Calculated properties

| Crystal | Space group | Case | Functional | Result | experiment |
|---|---|---|---|---|---|
| orthorhombic Zr3Hf3N8 | Pmmn, orthorhombic | (011) facet | r2SCAN | specific surface energy 1.91 J m-2 | - |
| hexagonal PtOs7Re2 | P-6m2, hexagonal | - | r2SCAN | compression modulus 404 GPa | - |
| K2(NO3)(N3) | Pmc21 | - | a fit to the RPA's screening (on r2SCAN's bands) | range-separation parameter 1.40 Å⁻¹ | - |
| orthorhombic Zr3B3N | Cmcm, orthorhombic | spin-orbit: if heavy | r2SCAN | electrical resistivity of a square nanowire 8 nm wide at 300 K (r2SCAN, with any SOC correction) 56.9 uOhm cm | - |
| ScNi2B2C | P4/mmm | - | r2SCAN | crystal density 5.49 g/cm^3; decomposition energy ΔEd (compound minus competing phases) 434 meV atom⁻¹; cohesive energy 5.66 eV per atom; density of states at the Fermi energy 0.44 per eV per atom | - |
| ilmenite-type SnTiO3 | R-3, rhombohedral | (0001) facet | r2SCAN | ionisation energy 5.11 eV | - |
| HoScNi | Pnma | - | r2SCAN | compression modulus 74 GPa | - |
| monoclinic Ga2In4Sr3As6 | P2/m, monoclinic | - | r2SCAN | ΔEf -0.77 eV per atom | - |
| rhombohedral PtS2 | R-3m, rhombohedral | - | HSE06 | calculated electronic band gap 1.76 eV | PtS2 (P-3m1): band gap = 0.95 eV (layer-type structure) |
| orthorhombic Cr2O3 | Immm, orthorhombic | - | r2SCAN+U | calculated Eg^dir 2.19 eV | Cr2O3 (corundum, R-3c): smallest direct gap = 3.2 eV (film, 300 K, UV-Vis-IR absorption) |
| rhombohedral GaIn3O6 | R-3, rhombohedral | - | PBEsol, with the gap widened to HSE06's | ion-clamped dielectric constant (Eg increased to the HSE06 value) 4.1; static dielectric constant with the band gap corrected to the HSE06 value 11.5 | - |
| tetragonal La3SrKTe10 | I4mm, tetragonal | - | r2SCAN, from the optical spectrum | Drude plasma energy ħω_p 4.78 eV | - |
| orthorhombic GaAuSe2 | Ibam, orthorhombic | - | r2SCAN+rVV10 | modulus of rigidity 17 GPa; Young's modulus of elasticity 44 GPa | - |
| CdSb2I2 | R-3m | temperature: 900, bands: hse06, carriers: electrons, doping: 19 | AMSET without the carriers' screening of phonons (r2SCAN's bands fitted to HSE06's, with spin-orbit coupling) | AMSET-predicted Seebeck coefficient α at 900 K for 10¹⁹ cm⁻³ electron doping -453 μV/K; peak n-type thermoelectric power factor S²σ at 900 K from AMSET 13.1 μW/(cm K²); (S²σ)_max along the best-performing axis (n-type, T = 900 K, AMSET) 16.9 μW/(cm K²); n-type power factor anisotropy at 900 K (AMSET, best-axis peak over worst-axis value at the same doping) 3.1; zT_max (n-type, 900 K, assumed κ_lat) 0.78 | - |
| cubic Al2AuPd | Fm-3m, cubic | (110) facet | r2SCAN | vacuum work function 4.73 eV | - |
| rhombohedral Tc3N2 | R-3m, rhombohedral | (01-12) facet | r2SCAN | specific surface energy 2.19 J m-2 | - |